Calculated properties

Y3HgTe2 (space group P-3m1)
functional: r2SCAN+rVV10
volume: 28.6 Å³ per atom

Mg15Si (space group P-6m2)
functional: DFT-r2SCAN
volume: 21.8 Å³ per atom

LuCu4Rh3(SO4)8 (space group C2/m)
functional: DFT-HSE06
volume: 13.9 Å³ per atom

Cu2CdSnTe3Se (space group Cm)
functional: DFT-r2SCAN
volume: 28.8 Å³ per atom

Zr3TiAs4 (space group P3m1)
functional: DFT-r2SCAN
volume: 19.7 Å³ per atom

ZnZrF6 (zinc hexafluorozirconate) (space group R-3)
functional: DFT-r2SCAN
volume: 14.9 Å³ per atom

FeVTe2 (space group P-3m1)
functional: DFT-HSE06
volume: 23.2 Å³ per atom

TbTiO3Br (space group C2/m)
functional: DFT-HSE06
volume: 15.9 Å³ per atom

MgGa2SnN4 (space group Pmn21)
functional: DFT-r2SCAN
volume: 12.6 Å³ per atom

Sr3Ir2O9 (space group R-3c)
functional: DFT-r2SCAN
volume: 13.0 Å³ per atom

ZrWMo (space group Imma)
functional: DFT-r2SCAN
volume: 18.4 Å³ per atom

HfPt8 (space group I4/mmm)
functional: DFT-r2SCAN
volume: 15.6 Å³ per atom

Ag8Cu8Zn7HfSn8Se32 (space group P1)
functional: r2SCAN+rVV10
volume: 24.6 Å³ per atom

cubic K2Sn2O3
functional: r2SCAN+rVV10
volume: 20.2 Å³ per atom
lab value: K2Sn2O3 (R-3m): volume 21.28 Å³/atom (diffraction)

UPd5Al2 (space group I4/mmm)
functional: DFT-r2SCAN
volume: 16.1 Å³ per atom

Sr3Ga3Ge2SbO14 (space group P321)
functional: DFT-r2SCAN
volume: 13.6 Å³ per atom

YTa3N6 (space group Ia-3)
functional: DFT-r2SCAN
volume: 12.4 Å³ per atom

Sc2TiIr5B2 (space group P4/mbm)
functional: DFT-PBEsol
volume: 13.4 Å³ per atom

MnFe4Si3 (space group Cmcm)
functional: DFT-r2SCAN
volume: 11.7 Å³ per atom

BiInTe (space group P-3m1)
functional: r2SCAN+rVV10
volume: 36.6 Å³ per atom

GdBiS3 (space group R3c)
functional: r2SCAN+rVV10
volume: 26.6 Å³ per atom

Mg15TiSi8O32 (space group R-3m)
functional: r2SCAN0
volume: 9.3 Å³ per atom

CsLaZnTe3 (space group Cmcm)
functional: DFT-HSE06
volume: 40.1 Å³ per atom
lab value: volume 37.97 Å³/atom (153 K, diffraction)

TiMo (space group Cmmm)
functional: DFT-r2SCAN
volume: 15.8 Å³ per atom

CrTi2O6 (space group P-31m)
functional: r2SCAN+U+rVV10
volume: 9.9 Å³ per atom

NaNiIO6 (space group P312)
functional: r2SCAN+U
volume: 12.2 Å³ per atom

Cr3Ir7 (space group Amm2)
functional: DFT-r2SCAN
volume: 13.7 Å³ per atom

Zn15BO16 (space group Cm)
functional: r2SCANh
volume: 11.3 Å³ per atom

Sc11W12SbO48 (space group P2/m)
functional: r2SCAN+U
volume: 11.8 Å³ per atom

ZrSbH (space group P4/nmm)
functional: DFT-r2SCAN
volume: 15.9 Å³ per atom

Mg4PdAl3Cr4S16 (space group P2/m)
functional: DFT-HSE06
volume: 18.8 Å³ per atom

η-Ta2N3 (space group Pnma)
functional: DFT-r2SCAN
volume: 9.9 Å³ per atom